compound	symmetry	method	result	expt.
Ca2Pd2In	C2/c	r²SCAN	density ρ 5.905 g/cc; average nearest-neighbor distance ⟨dNN⟩ 2.837 Å; lattice parameter a 10.15 Å; lattice parameter b 5.729 Å; length of lattice vector c 8.160 Å; lattice angle β of the conventional cell 104.7 deg	a = 10.176, b = 5.741, c = 8.127 Å (X-ray powder and single-crystal diffraction, on the paper's own axes)
Hf3 S6 Se4 Ta2	Cm	r²SCAN+D3(BJ)	density ρ 7.025 g/cc; average nearest-neighbor distance ⟨dNN⟩ 2.523 Å; lattice parameter a 30.86 Å; lattice parameter b 3.553 Å; length of lattice vector c 6.061 Å; lattice angle β of the conventional cell 90.45 deg	-
antimony trioxide (Sb2O3)	P21/c	GGA-PBEsol	density ρ 6.006 g/cc; average nearest-neighbor distance ⟨dNN⟩ 2.029 Å; lattice parameter a 5.532 Å; lattice parameter b 8.640 Å; length of lattice vector c 7.361 Å; lattice angle β of the conventional cell 113.6 deg	Sb2O3 (phase not stated): density 5.6 g/cm³
Al4 Hg1 Pt10 Zn1	Immm	r²SCAN	density ρ 16.09 g/cc; average nearest-neighbor distance ⟨dNN⟩ 2.662 Å; lattice parameter a 7.536 Å; lattice parameter b 7.965 Å; length of lattice vector c 7.993 Å; mean nearest-neighbour (NN) distance of zinc for a coordination number of 12 2.759 Å	-